Simulation summary

We ran GGA-PBE on a neutral Al interstitial in AuAlC2N4 (C2/m) (24-atom cell, from the pure elements) and found that its E_f is 1.9 eV.
Experimentally, bulk Bi2Te2S (R-3m) has a band gap of 0.22 eV (polycrystal, from the Seebeck coefficient against temperature). We ran HSE06@PBE on a freestanding sheet of Bi₂Te₂S (R3m, No. 160) (layer number N = 1) and found that its computed bandgap energy is 1.8 eV.
We ran DFT-LDA on a freestanding sheet of ordered AlSe₀.₅S₀.₅ (P3m1, No. 156) (N = 2 layers) and found that its E_vac − E_VBM is 6.0 eV.
When Ga2Al3As5 (Cm) is calculated with r²SCAN, the computed smallest direct gap is 1.470 eV.
Measurements on TaC (phase not stated) find a mean surface energy of 1.29 J/m² (1373 K). When the (110) surface of TaC (F-43m) (8.4 Å film) is calculated with PET-OMat-S (machine-learned potential), the surface energy γ is 2.0 J/m^2.
We ran DFT-LDA on MnFeO₂ (I4₁/amd, No. 141) and found that its N(E) within ~0.2 eV of EF is 0.880 states/eV per atom, its spin polarisation in the vicinity of the Fermi level is -36.00 % and its largest single-site spin moment (m_max) is 4.033 Bohr magnetons.
We ran PET-OMat-S (machine-learned potential) on MgZnSSe (P3m1) and found that its formation energy per atom is -1.1 eV per atom.
We ran SevenNet-0 (machine-learned potential) on ordered YOBr₀.₂₅Cl₀.₇₅ (I4mm, No. 107) (remark: doubtful: the cell and its end members may not have kept one structure) and found that its ΔH_mix relative to YOCl (P4/nmm) and YOBr (P4/nmm) is 8.381 meV atom⁻¹.
We ran DFT-LDA on TaNbC2 (P-6m2) and found that its N(E) within ~0.4 eV of EF is 0.407 states/eV per atom.
Measurements on SiO2 (amorphous) find an electron affinity of 0.9 eV (298 K). We ran PBE+D3 on a (100)-oriented surface of SiO₂ (I4₁/amd, No. 141) (5.3 Å thin film) and found that its CBM depth below vacuum is 2.8 eV.
When a (010)-oriented surface of GeSi₂N₄ (P2₁/m, No. 11) (4.4 Å thin film) is calculated with GGA-PBEsol, the CBM depth below vacuum is 5.3 eV.
We ran GGA-PBEsol on a neutral Ti vacancy in Rb₄TiSe₄ (P4̄3m, No. 215) (supercell size: 36 atoms) and found that its mean outward displacement of first-shell atoms from the defect site is 0.711 angstrom and its maximum atomic displacement in the host lattice is 0.711 angstrom.
When a (110)-oriented surface of B1 PbS (6.4 Å thin film) is calculated with PET-OMat-S (machine-learned potential), the surface energy γ is 0.6 J/m^2.
When a (100)-oriented surface of YNbO₄ (P2₁, No. 4) (15.3 Å thin film) is calculated with MACE-MPA-0 (machine-learned potential), the surface energy γ is 0.8 J/m^2.
When Al substituting for Sn in SnSi4C5 (Cm) (1 in 5) is calculated with GGA-PBEsol, the a is 10.50 angstrom, the lattice parameter b is 3.133 angstrom, the unit-cell parameter c is 7.771 angstrom, the mean dopant–neighbour distance over the 4 closest atoms is 2.018 angstrom and the relative variation of the volume per atom is -1.177 %.
We ran PBEsol+D3 on a sheet of β-GaS (P63/mmc) (1 layer) (remark: doubtful: it includes the strain energy of another functional's geometry) and found that its formation energy per atom is -0.7 eV per atom.